Simulation summary

HSE06 with spin-orbit coupling where it matters, over all directions predicts that Al2Si5C5N2 (R3m) has a me* of 0.38 m0.
r²SCAN, from the optical spectrum predicts that Sr2Nd4Y2Bi4O6Te (I4/mmm) has a Drude plasma energy ħω_p of 4.42 eV.
r2SCAN gives NiV4B4 (141) (Immm) a surface energy σ of 3.29 J/m2.
TASK predicts that ZnNH2F (I4mm) has an excess of the minimum direct energy gap over Eg (DFT, TASK functional) of 0.67 eV.
HSE06 predicts that NaKP6 (P1) has a calculated electronic band gap of 2.44 eV.
Experimentally, BN (hexagonal layered (hBN), P63/mmc) has a size of the birefringence of 0.9 (single crystal, at 250 nm, optically negative, imaging spectroscopic ellipsometry). Experimentally, BN (zincblende, F-43m) has a refractive index of 2.117 (visible range). r²SCAN, of the electrons alone, at long wavelengths gives r-boron nitride (R3m) an optical anisotropy Δn of 0.503 and an optical index n of 1.928.
r²SCAN+U gives Ta6Ti2O11 (P-3m1) a G of 87 GPa and a Young's modulus of elasticity of 229 GPa.
r²SCAN+rVV10 predicts that In3W2Se7 (P-6) has a magnetic moment of 0.00 μ_B/atom.
r2SCAN predicts that Ru2TiGe (Fm-3m) has a Debye sound velocity of 4.12 km s⁻¹, a maximum sound velocity over all directions of 6.75 km s⁻¹, a slowest speed of sound in any crystal direction of 3.60 km s⁻¹, a Zac (polycrystalline) of 64.5 MRayl and a Cahill–Watson–Pohl κL,min at T = 300 K of 1.13 W/mK.
r²SCAN+rVV10 predicts that In5AuTe8 (001) (P-42m) (remark: may be polar) has a surface energy σ of 0.28 J/m2.
r2SCAN gives Na2As (P-62m) a calculated electronic band gap of 0.00 eV.
r2SCAN predicts that MgCuNaSiS4 (Pc) has a piezoelectric d coefficient for hydrostatic loading of 1.9 pC/N, a maximum shear-mode piezoelectric charge coefficient of 18.8 pC/N, a maximum thickness-shear electromechanical coupling coefficient k² of 9.4 % and a clamped-film sensing figure of merit of 8.6 GV/m.
anisotropic Eliashberg theory in r²SCAN predicts that Mo2GaB (P63/mmc) (spin-orbit: if heavy) has an anisotropic Eliashberg Tc with the r2SCAN functional (incl. SOC correction, if any) of 0.1 K.
r2SCAN predicts that Mg2SnGeN4 (Pc) has a V/N of 12.8 A^3/atom.
r²SCAN+U predicts that chromium vanadate (Cc) has a formation enthalpy of -2.33 eV per atom.
r²SCAN+U predicts that WOF3 (P212121) has a density of 6.52 g/cm^3 and an E_compound − E_competing phases of -19 meV per atom.
In experiments on NaVO3 (β, metamunirite, Pnma), the density is 2.92 g/cm³ (calculated from unit cell, X-ray). r2SCAN gives NaVO3 (R3c) a density of 3.79 g/cm^3, an E_compound − E_competing phases of 62 meV per atom and a cohesive energy Ec of 5.28 eV per atom.
r2SCAN gives AlMo3C (Cmcm) a G of 100 GPa and a Young's modulus of elasticity of 261 GPa.
r2SCAN gives TiZr2Sc5N8 (I4/mmm) (spin-orbit: if heavy) a logarithmically averaged phonon energy ħω_log of 41.5 meV, a r2SCAN London penetration depth λL in the clean limit, including any SOC correction of 42 nm, a r2SCAN superconducting coherence length in the clean limit, including any spin-orbit correction of 1922 nm, a spread of the SC gap Δ(k) over the FS (r2SCAN, incl. any SOC correction) of 281 % and a λ × mean-squared phonon energy from r2SCAN (SOC correction included, if any) of 869 meV².
r²SCAN+rVV10 gives AlZn3LiO8H8Br4Cl2 (P1) a calculated Kane energy at the minimum direct band gap of 0.00 eV.
r2SCAN predicts that Ag5Au5Ga2Al33N35 (P3m1) (wavelength: 555, thickness: 200) has a b* value of -11, a chroma C* of 28, a solar absorptance αs (flat surface) of 62 %, a T_vis (daylight, 200 nm thick film) of 18 %, a spectral width of the hyperbolic region of 0.48 eV and a ΔR between polarizations at 555 nm of 0 points.
HSE06+D3 predicts that CuAg2AsSe4 (I-4) has a calculated electronic band gap of 0.67 eV.
Boltzmann equation in r²SCAN gives Al6Yb2SrBa6O18 (Pnnm) a fractional contribution of intermode tunnelling to κph at T = 600 K from the phonon Boltzmann equation in r2SCAN of 62.00 % and a mean phonon Γ/ω at 600 K (r2SCAN BTE) of 6.60 %.
r2SCAN predicts that Sr3Hg3Sb4 (P21/m) has a density of 6.94 g/cm^3, an E_compound − E_competing phases of 25 meV per atom, a cohesive energy Ec of 2.40 eV per atom and a density of states at the Fermi level of 0.05 per eV per atom.